compound & symmetry & system & experiment & theory & remark & result \\
\hline
rutile VO2 & P42/mnm & (100) surface, 11.3 Å film & - & r²SCAN+rVV10 & - & net spin moment 0.3 μ_B/atom \\
Li2AuAlAs2 & R3m & - & - & DFT-PBEsol & - & DOS within ~0.4 eV of E$_F$ 0.127 states/eV per atom \\
PbSnSe$_3$ & #160 & two-dimensional crystal, 2 layers & - & vdW-DF-cx & - & DOS within ~0.2 eV of E$_F$ 0.314 states/eV per atom \\
zincblende aluminum arsenide & #216 & (110)-oriented surface, 18.1 Å film & bulk AlAs (zinc blende, F-43m): band gap = 2.1 eV (photoresponse of surface barrier contact) & DFT-PBEsol & - & computed E$_{gap}$ 0.9 eV \\
Ga4As3N & P-43m & - & - & DFT-r2SCAN & - & crystallographic density D$_x$ 5.538 g/cm^3; mean nearest-neighbour distance 2.204 angstrom; lattice constant a 5.374 angstrom; average distance d$_{avg}$ from N to the 4 nearest atoms 2.072 angstrom; average distance d$_{avg}$ from As to the 4 nearest atoms 2.424 angstrom \\
YScN$_2$ & #123 & - & - & DFT-HSE06 & - & computed lowest direct band-gap energy E$_{dir}$ 1.014 eV \\
ScAl$_2$P$_3$ & #187 & (11-20)-oriented surface, 3.6 Å film & - & DFT-PBE & - & mean nearest-neighbour distance 2.416 angstrom; separation of the film's two opposite outermost atomic planes 2.657 angstrom; shortest nearest-neighbor distance 2.375 angstrom \\
lead(II) oxide (PbO) & #129 & two-dimensional crystal, 3 layers & - & r²SCAN+rVV10 & - & cleavage energy 0.4 J m⁻² \\
NbMoSe2Te2 & P-6m2 & Bi substituting for Te, 1 in 8 & - & PBE+D3(BJ) & - & lattice constant a 3.367 angstrom; c lattice constant 13.62 angstrom; doped-site bond distance d$_{avg}$, averaged over the 3 nearest neighbours 3.012 angstrom; relative variation of the volume per atom 0.092 % \\
rocksalt titanium nitride & - & neutral native N interstitial, 32-atom cell & - & DFT-r2SCAN & - & maximum atomic displacement in the host lattice 0.648 angstrom \\
hexagonal H$_2$CdO$_2$ & - & - & H2CdO2 (Cm): volume = 9.85 Å³/atom (diffraction) & r²SCAN+rVV10 & - & average volume per atom 10 A^3/atom \\
Ca2Be4As3P & P1 & neutral P-on-As antisite (site 3 of 3), 50-atom cell, from the pure elements & - & DFT-PBE & - & defect formation energy -0.3 eV \\
LiAg$_2$ & #164 & - & - & PET-OMAD-S (machine-learned potential) & without LO-TO splitting & maximum zone-center phonon frequency (no LO-TO splitting) 373 1/cm \\
RuCoAl$_2$ & #123 & (110)-oriented surface, 6.2 Å film & - & DFT-PBEsol & - & mean nearest-neighbour distance 2.472 angstrom; separation of the film's two opposite outermost atomic planes 4.156 angstrom; shortest nearest-neighbor distance 2.397 angstrom \\
ScTaGe$_4$ & #22 & (110)-oriented surface, 8.9 Å film & - & DFT-PBE & - & mean nearest-neighbour distance 2.630 angstrom; separation of the film's two opposite outermost atomic planes 8.106 angstrom; shortest nearest-neighbor distance 2.593 angstrom \\
boron phosphide (BP) & #187 & two-dimensional crystal, 2 layers & - & DFT (LDA) & doubtful & ionisation energy 5.4 eV \\